Computed values

| crystal | space group | case | theory | remark | result | lab value |
|---|---|---|---|---|---|---|
| niobium hemicarbide | P-3m1 | - | PBEsol | doubtful | Drude ħω_p (c-axis component) 3.343 eV | - |
| Nb | Im-3m | - | PBEsol | - | K_0 183 GPa | bulk modulus = 170 GPa |
| NiB | Cmcm | +2% biaxial strain in the (001) plane | r2SCAN | - | softest optical mode frequency at q = 0 (negative if unstable) 196.1 cm^-1 | - |
| L10 AuCu | P4/mmm | - | EAM (force field) | - | V/N 14.4 Å³ per atom | volume = 14.39 Å³/atom (diffraction) |
| InAlSb2 | R3m | - | PET-OMAD-S (machine-learned potential) | without LO-TO splitting | highest-frequency Γ mode without LO–TO splitting 305 cm^-1 | - |
| NaCl-type calcium monosulfide | - | [001] axis strained uniaxially by -1.2% | PBE | - | V/N 23.2 Å³ per atom | unstrained CaS (Fm-3m): volume = 23.03 Å³/atom (diffraction) |
| AgMo3 | P4/mmm | - | PBE | - | ΔE_f 0.43 eV atom⁻¹ | - |
| layered lithium cobalt dioxide | R-3m | - | PET-OMAD-S (machine-learned potential) | - | Hill-averaged shear modulus G_H 89.36 GPa; VRH Young's modulus 225.0 GPa; stiffness matrix element C11 379.8 GPa; stiffness matrix element C12 105.5 GPa; stiffness matrix element C13 59.88 GPa; stiffness matrix element C33 238.1 GPa | shear modulus = 80 GPa (pulse-echo ultrasound), Young's modulus = 198 GPa (pulse-echo ultrasound) |
| rock-salt PbSe | Fm-3m | +1.5% biaxial strain in the (001) plane | PBE | - | CBM effective mass 0.12 m_e | unstrained PbSe (Fm-3m): electron mass = 0.3 m_e (average weighted mass) |
| hexagonal magnesium diboride | - | - | PBEsol | - | V/N 9.5 Å³ per atom | volume = 9.68 Å³/atom (diffraction) |
| layered LiRhO2 | R-3m | +0.8% uniaxial strain along [11-20] | PBEsol | - | computed direct gap E_g,dir 1.395 eV | - |
| rock-salt hafnium(III) nitride | - | (110)-plane biaxial strain: -1.2% | PBEsol | - | electron-phonon resistivity at 300 K 10.5 μΩ cm | unstrained HfN (rock-salt, Fm-3m): resistivity = 33 μΩ cm (bulk, approximate) |
| In3P2Sb | Imm2 | - | PBEsol | - | Hill-averaged shear modulus G_H 27.49 GPa; VRH Young's modulus 71.01 GPa; VRH Poisson's ratio 0.291; Vickers hardness (empirical model) 4.151 GPa; isotropic aggregate V_P 4.243 km s⁻¹; transverse acoustic velocity v_T in polycrystalline form 2.301 km s⁻¹ | - |
| Ti3AlGe | Pm-3m | - | PET-OMAD-S (machine-learned potential) | - | ΔE_f 0.23 eV atom⁻¹ | - |
| antifluorite disodium telluride | - | [001] axis strained uniaxially by -3% | HSE06@PBE | - | computed direct gap E_g,dir 2.808 eV | - |
| ZrHfO4 | I41/a | on the lattice of ZrGeO4 | PBE0@PBE | - | computed energy gap 7.06 eV | - |
| nantokite (copper monochloride) | - | - | PBEsol | - | stiffness matrix element C44 15.09 GPa; VRH Poisson's ratio 0.422; isotropic aggregate V_P 4.180 km s⁻¹; transverse acoustic velocity v_T in polycrystalline form 1.531 km s⁻¹; Θ_D (elastic) 195.8 K | C44 = 14.5 GPa (sphalerite, 300 K), Poisson's ratio = 0.396 (zincblende, Hill average from single-crystal stiffnesses, ultrasonic pulse), longitudinal speed of sound = 3.512 km/s (zincblende, Hill average from single-crystal stiffnesses, ultrasonic pulse), transverse speed of sound = 1.456 km/s (zincblende, Hill average from single-crystal stiffnesses, ultrasonic pulse), Debye temperature = 240 K (sphalerite, 300 K) |
| HfTiC2 | I41/amd | - | r2SCAN | - | stiffness matrix element C33 512.6 GPa; stiffness matrix element C44 180.2 GPa; VRH Poisson's ratio 0.201; isotropic aggregate V_P 7.374 km s⁻¹; transverse acoustic velocity v_T in polycrystalline form 4.511 km s⁻¹; Θ_D (elastic) 659.3 K | - |
| ScAlP2 | P3m1 | - | PET-MAD-S 1.6 (machine-learned potential) | - | stiffness matrix element C44 8.78 GPa; VRH Poisson's ratio 0.390; isotropic aggregate V_P 6.318 km s⁻¹; transverse acoustic velocity v_T in polycrystalline form 2.679 km s⁻¹; Θ_D (elastic) 315.3 K | - |
| TiAl3-type NbGa3 | - | +1.5% (001) biaxial strain, out-of-plane dimension fixed | PBEsol | - | average nearest-neighbor distance 2.708 Å; d_min(Nb–first shell) 2.708 Å; distance from niobium to the furthest atom in its first coordination sphere 2.894 Å | - |
| NaTlO2 | R-3m | external pressure of 3 GPa | PBEsol | - | length of lattice vector a 3.340 Å; lattice constant c 16.19 Å; density ρ 8.259 g cm⁻³; average nearest-neighbor distance 2.324 Å; d_min(O–first shell) 2.292 Å; distance from oxygen to the furthest atom in its first coordination sphere 2.418 Å | NaTlO2 (R-3m) at ambient pressure: a = 3.35, c = 16.5 Å (powder, diffraction) |
| vanadium monoarsenide | P63/mmc | - | PET-OMAD-S (machine-learned potential) | - | stiffness matrix element C44 182.2 GPa; VRH Poisson's ratio 0.226; isotropic aggregate V_P 6.235 km s⁻¹; transverse acoustic velocity v_T in polycrystalline form 3.708 km s⁻¹; Θ_D (elastic) 499.2 K | - |
| AlB2-type hafnium diboride | - | - | PET-MAD-S 1.6 (machine-learned potential) | - | stiffness matrix element C44 222.9 GPa; VRH Poisson's ratio 0.098; isotropic aggregate V_P 6.421 km s⁻¹; transverse acoustic velocity v_T in polycrystalline form 4.286 km s⁻¹; Θ_D (elastic) 652.3 K | Poisson's ratio = 0.12 (polycrystal), Debye temperature = 550 K |
| alpha-GeTe | R3m | at 2 GPa | r2SCAN | - | length of lattice vector a 4.148 Å; lattice constant c 10.64 Å; density ρ 6.292 g cm⁻³; average nearest-neighbor distance 2.802 Å; d_min(Te–first shell) 2.802 Å; distance from tellurium to the furthest atom in its first coordination sphere 3.180 Å | GeTe (R3m) at ambient pressure: a = 4.16, c = 10.677 Å (powder XRD); GeTe (rhombohedral, low-temperature, R3m) at ambient pressure: density = 6.2 g/cm³ (experimental density) |